{"compound": "CoPd", "space_group": "#187", "system": "-2.4% strain applied along the [11-20] axis", "method": "MEAM (force field)", "volume [Å³ per atom]": 13.0}
{"compound": "rock salt SiC", "method": "PBE", "volume [Å³ per atom]": 8.3, "experiment": "SiC (R3m): volume 10.33 Å³/atom (diffraction)"}
{"compound": "HfZrO4", "space_group": "Cmmm", "system": "+3% uniaxial strain along [001], other dimensions held", "method": "PBE", "calculated min. direct gap [eV]": 3.524}
{"compound": "rock salt SnSb", "system": "+0.5% strain applied along the [001] axis", "method": "WC", "N(E) within ~0.2 eV of EF [states/eV per atom]": 0.470, "mean Fermi speed [10⁵ m/s]": 13.21}
{"compound": "V2NbTa2C5", "space_group": "#8", "system": "+1.2% shear, axes [100] and [010]", "method": "PET-MAD-S 1.6 (machine-learned potential)", "elastic strain energy [meV atom⁻¹]": 0.974, "τ [GPa]": 2.574}
{"compound": "FeTaO2Se2", "space_group": "#10", "system": "+1.5% strain applied along the [001] axis", "method": "PET-OMat-S (machine-learned potential)", "elastic strain energy [meV atom⁻¹]": 1.035, "tension-positive uniaxial stress [GPa]": 1.379}
{"compound": "SrSnS3", "space_group": "#160", "method": "rev-vdW-DF2", "wavenumber of the lowest-lying optical phonon at the Brillouin zone centre (negative if imaginary) [1/cm]": 54.65}
{"compound": "BaSrNiWO6", "space_group": "F-43m", "system": "+1.6% uniaxial strain along [001]", "method": "PET-OMat-S (machine-learned potential)", "volume [Å³ per atom]": 13.4}